DFT results

Mg3SSeTe (space group P3m1), Al_Mg defect (next to 1 S and 3 Se), substitution level 1/12 by DFT-PBEsol => energy of substitution 2.13 eV
HfZrTi2Si4 (space group P-1), Ga_Si defect (next to 1 Hf, 2 Si, 4 Ti and 2 Zr), substitution level 1/16 by DFT-r2SCAN => cell length a 5.155 Å, lattice parameter b 6.776 Å, lattice parameter c 7.415 Å, average distance from the dopant site to its 9 nearest neighbors 2.685 Å, ΔV_atom/V_atom 0.562 %
theta-TaN by DFT-r2SCAN => V/N 10.8 Å³ per atom; vs experimental value: volume = 10.78 Å³/atom (diffraction)
β-Si3N4(0001) slab (space group P6_3/m), 5.9-Å-thick slab by DFT-r2SCAN => E_vac − E_CBM 3.70 eV; vs experimental value: Si3N4 (amorphous): electron affinity = 2.1 eV
KTaO3 (space group P4/mmm), V_Ta× defect, 30-atom simulation cell, -1% equibiaxial strain parallel to (001) by DFT-PBEsol => total magnetic moment per cell 5 μ_B, maximum atom-resolved spin moment 0.614 μ_B
ordered AlAs0.5Sb0.5 (space group P1), V_Sb× defect (site 3 of 3), 24-atom supercell by RPBE (remark: doubtful) => total magnetic moment per cell 0.418 μ_B, maximum atom-resolved spin moment 0.156 μ_B
orthorhombic Co2Si(100) slab, 7.3-Å-thick slab by DFT-PBE => surface energy per unit area 2.30 J m⁻²
YSc2N3(010) slab (space group C2/m), 9.9-Å-thick slab by PBE0 => ionization potential 3.69 eV
PbSi5 (space group P3m1), Ga_Pb defect, substitution level 1/4 by DFT-r2SCAN => cell length a 3.949 Å, lattice parameter c 9.867 Å, average distance from the dopant site to its 4 nearest neighbors 2.377 Å, ΔV_atom/V_atom -2.896 %
rutile TiO2 by CHGNet 0.3.0 (machine-learned potential) => V/N 10.7 Å³ per atom; vs experimental value: volume = 10.40 Å³/atom (diffraction)
CuO (space group P42/mmc) by SevenNet-0 (machine-learned potential) => V/N 11.1 Å³ per atom; vs experimental value: CuO (C2/c): volume = 10.11 Å³/atom (diffraction)
Pd4Co2Si3 (space group Amm2) by DFT-PBEsol => electronic density of states near the Fermi level (within about 0.2 eV) 0.602 states/eV per atom, spin polarization near E_F -19.43 %, maximum atom-resolved spin moment 0.368 μ_B
MgCdCuO3 (space group Cm) by DFT-PBEsol => enthalpy of formation -1.34 eV atom⁻¹
CaBi2(001) slab (space group Cmcm), 6.8-Å-thick slab by rSCAN (remark: doubtful: it includes the strain energy of another functional's geometry) => surface energy per unit area 0.60 J m⁻²
WMo2S6 (space group Cm), sheet, 2 layers by optB88-vdW => calculated minimum direct band gap 1.125 eV
MnCoF4, film, in (100) orientation,, t_film ≈ 10 Å, surface ∥ parent {110}_tet by DFT-PBEsol (remark: not the ground state) => work function φ 5.19 eV